Simulation summary

We ran r²SCAN+rVV10 on monoclinic La<sub>2</sub>FeRhTe<sub>6</sub> in P2<sub>1</sub>/m and found that its calculated density is 7.34 g cm⁻³, its ΔE vs. competing phases is 82 meV per atom, its cohesive energy per atom is 4.47 eV atom⁻¹ and its electronic density of states at the Fermi level N(E<sub>F</sub>) is 0.32 per eV per atom.

When Ti5V2N8 in C2/m is calculated with r²SCAN-L, the ΔH<sub>f</sub> is -1.61 eV atom⁻¹.

When hexagonal Mg<sub>19</sub>SbCN<sub>9</sub>S<sub>2</sub> in P6<sub>3</sub>/mmc is calculated with r2SCAN, the calculated density is 2.87 g cm⁻³, the ΔE vs. competing phases is 43 meV per atom and the cohesive energy per atom is 3.73 eV atom⁻¹.

We ran r²SCAN+rVV10 on tetragonal zinc selenide in P4/nmm (NSP calculation) and found that its mean atomic volume is 22.3 Å^3/atom. When ZnSe (F-43m) is measured, the volume is 22.55 Å³/atom (diffraction).